First-principles data

## CoIn2Pd3Se6 [P-3m1]
r2SCAN results
mean atomic volume: 20 Å^3/atom

## GaLi4O8Rh3 [R-3m]
r2SCAN results
mean atomic volume: 9 Å^3/atom

## LaRuSn2 [Cmcm]
r2SCAN results
mean atomic volume: 24 Å^3/atom

## OSc4Sn [C2/c]
r2SCAN results
mean atomic volume: 19 Å^3/atom

## Zr2Ti3Ga4 [P21/c]
r2SCAN results
mean atomic volume: 18 Å^3/atom

## CaLaMgNbO6 [Cm]
r2SCAN results
mean atomic volume: 12 Å^3/atom

## La3Ag [P4/mmm]
r2SCAN results
mean atomic volume: 32 Å^3/atom

## Au11PdSr [C2/m]
r2SCAN results
mean atomic volume: 19 Å^3/atom

## AuBaCaN [Cmcm]
r2SCAN results
mean atomic volume: 24 Å^3/atom

## α-potassium hydrogen difluoride [I4/mcm]
r2SCAN results
mean atomic volume: 13 Å^3/atom
experimental value: volume = 13.68 Å³/atom (diffraction)

## ErRbTe4 [P4/nbm]
r²SCAN+rVV10 results
mean atomic volume: 35 Å^3/atom

## SrIn2Bi2 [Cmcm]
r²SCAN+rVV10 results
mean atomic volume: 31 Å^3/atom

## CCa2Co2Ga [Immm]
r2SCAN results
mean atomic volume: 18 Å^3/atom

## MnNb2Ni3 [P63/mmc]
r2SCAN results
mean atomic volume: 13 Å^3/atom

## La2MgAl3 [P63/mmc]
r2SCAN results
mean atomic volume: 24 Å^3/atom

## W2Ir9Pt [P4/mmm]
r2SCAN results
mean atomic volume: 14 Å^3/atom

## Ca2CuRh [P21/m]
r2SCAN results
mean atomic volume: 23 Å^3/atom

## NbFeRuSn [F-43m]
r2SCAN results
mean atomic volume: 16 Å^3/atom

## Bi2Hf4V [I4/mcm]
r2SCAN results
mean atomic volume: 24 Å^3/atom

## Ga5Rh [Cmcm]
r2SCAN results
mean atomic volume: 17 Å^3/atom

## AlNi3Pt4 [I4/mmm]
r2SCAN results
mean atomic volume: 13 Å^3/atom

## Br8Fe2Mg [C2/m]
r²SCAN+U+rVV10 results
mean atomic volume: 30 Å^3/atom

## Cl6InRbZn2 [C2/c]
r²SCAN+rVV10 results
mean atomic volume: 28 Å^3/atom

## ClF4Rb [C2/c]
r2SCAN results
mean atomic volume: 18 Å^3/atom

## ScNiRh4Ga2 [P4/mmm]
r2SCAN results
mean atomic volume: 14 Å^3/atom

## La2SiZn3 [Fmmm]
r2SCAN results
mean atomic volume: 23 Å^3/atom

## La2RhGa8 [P4/mmm]
r2SCAN results
mean atomic volume: 20 Å^3/atom

## CdRb2S4Si [Fddd]
r²SCAN+rVV10 results
mean atomic volume: 29 Å^3/atom

## ZrMn2 [R-3m]
r2SCAN results
mean atomic volume: 17 Å^3/atom

## Ba14Cu2In4N7 [P2/m]
r²SCAN+rVV10 results
mean atomic volume: 29 Å^3/atom
experimental value: volume = 29.25 Å³/atom (293 K, diffraction)

## ordered Ba1.5Ca1.5Ag2 [Amm2]
r2SCAN results
mean atomic volume: 35 Å^3/atom

## BaBr8In6 [P-3]
r²SCAN+rVV10 results
mean atomic volume: 33 Å^3/atom